First-principles data

zircon-type terbium vanadate by r²SCAN+D4 -> atomic volume 13.3 Å3/atom [observed: volume = 13.44 Å³/atom (diffraction)]
Bi7O5F11 [C2], on the r2SCAN structure by G0W0 from r²SCAN, plus r²SCAN's shift by spin-orbit coupling -> computed VBM–CBM gap 5.45 eV [observed: band gap = 4.05 eV (UV-vis diffuse reflectance)]
barium tetratitanate [Pmmn] by DFT (PBE) -> static dielectric constant κ 68.0 [observed: static permittivity = 38 (ceramic, at 4.0 GHz)]
SmScO3 [Pnma] by PBE+D3 -> ΔHf -3.59 eV per atom